Simulation summary

At the SCAN+rVV10 level, orthorhombic tridymite (O$_2$Si) (No. 20) (+1.6% axial strain along [100] at fixed cross-section) shows a strain-induced change in total energy of 0.581 meV per atom and a tension-positive uniaxial stress of 1.044 GPa.
According to sX-LDA, Na$_3$Se$_4$Ta (No. 121) (under 1.5 GPa pressure) has a calculated band gap of 2.6 eV.
At the PBEsol level, Ca$_5$Mg (No. 187) shows a mean atomic volume of 38 Å³/atom.
According to HSE06, Ge$_2$Y (No. 191) has a mean density of states in a window of roughly ±0.2 eV centred on E$_F$ of 0.393 states/eV per atom and an average Fermi velocity of 8.115 10⁵ m/s.
At the r²SCAN level, B2 FeV (-3% (001) biaxial strain, out-of-plane dimension fixed) (remark: doubtful) shows a minimum optical phonon frequency ω$_{min}$ at the Γ point (imaginary modes negative) of 223.8 cm⁻¹.
According to PBEsol, CaP$_2$Rh$_2$ (No. 139) has a mean density of states in a window of roughly ±0.2 eV centred on E$_F$ of 0.568 states/eV per atom, a VRH shear modulus G of 80.04 GPa, an E$_{VRH}$ of 204.1 GPa, a second-order elastic constant C$_{11}$ of 240.8 GPa, a second-order elastic constant C$_{12}$ of 93.81 GPa and a second-order elastic constant C$_{13}$ of 108.4 GPa.
At the HLE17 level, LuO$_5$SSbZn$_2$ (No. 1) shows a calculated minimum direct band gap of 1.979 eV.
At the r²SCAN level, In$_2$Na$_2$SeTe$_3$ (No. 5) shows a harmonic mean of the directional hole effective masses of 0.492 m_0, a VRH shear modulus G of 6.64 GPa, an E$_{VRH}$ of 18.13 GPa, a Poisson's ratio (Hill) of 0.365 and a polycrystalline P-wave velocity of 2.718 km/s.
At the PET-OMat-S (machine-learned potential) level, Cd$_3$O$_5$Sr$_2$ (No. 65) shows a minimum optical phonon frequency ω$_{min}$ at the Γ point (imaginary modes negative) of -141.3 cm⁻¹.
Experiment gives Al2GaN3 (alloy, P63mc) a band gap of 4.87 eV (film, optical transmittance and reflectance). According to HSE06, Al$_2$GaN$_3$ (No. 164) (under 2 GPa pressure) has a calculated band gap of 4.4 eV.
According to BEEF-vdW, SnTaV$_2$ (No. 63) (biaxial ε$_∥$ = -1.5%, (001) plane) has a mean atomic volume of 16 Å³/atom.
At the PBEsol level, HfMgSc (No. 129) shows a bulk resistivity at room temperature of 36 μΩ·cm.